{"formula": "Sc2SiTe", "sg": "R3m", "xc": "DFT-PBEsol", "volume [Å³ per atom]": 22.4}
{"formula": "Li3MoO3F3", "sg": "R3, No. 146", "case": "+1% biaxial strain parallel to (0001)", "xc": "DFT-PBEsol", "volume [Å³ per atom]": 10.4}
{"formula": "RbAg2AuS2 (rubidium silver gold sulfide)", "sg": "C2/m, No. 12", "xc": "DFT-PBEsol", "volume [Å³ per atom]": 27.5}
{"formula": "hcp zinc", "sg": "P6_3/mmc, No. 194", "observed": "volume = 15.21 Å³/atom (diffraction)", "xc": "N12", "volume [Å³ per atom]": 14.3}
{"formula": "V4SnB2Se", "sg": "P-6m2, No. 187", "xc": "PET-MAD-S 1.6 (machine-learned potential)", "volume [Å³ per atom]": 13.3}
{"formula": "Pt (platinum)", "sg": "P6_3/mmc, No. 194", "observed": "Pt (Fm-3m): volume = 15.08 Å³/atom (diffraction)", "xc": "MEAM (force field)", "volume [Å³ per atom]": 15.0}
{"formula": "In3AlP3As", "sg": "Cm", "xc": "HISS", "volume [Å³ per atom]": 24.5}
{"formula": "CsPbBiCl6 (cesium lead bismuth chloride)", "sg": "P312, No. 149", "xc": "DFT (LDA)", "remark": "doubtful: it relaxed to a cell whose proportions differ from the given one's by over 8%", "volume [Å³ per atom]": 34.5}
{"formula": "Zr-Pt-Al compound Zr6PtAl2", "sg": "P-62m, No. 189", "xc": "DFT-PBEsol", "volume [Å³ per atom]": 20.4}
{"formula": "Ba3OS2", "sg": "P-3m1, No. 164", "case": "ε_[1-100] = +2.4%, uniaxial", "xc": "mBEEF", "volume [Å³ per atom]": 29.2}
{"formula": "Cd2Ge2AsP3", "sg": "C2, No. 5", "case": "ε_[100] = +2%, uniaxial", "xc": "DFT-HSE06", "volume [Å³ per atom]": 23.4}
{"formula": "Zr-Fe-Pd compound ZrFe4Pd", "sg": "F-43m, No. 216", "xc": "EAM (force field)", "volume [Å³ per atom]": 13.2}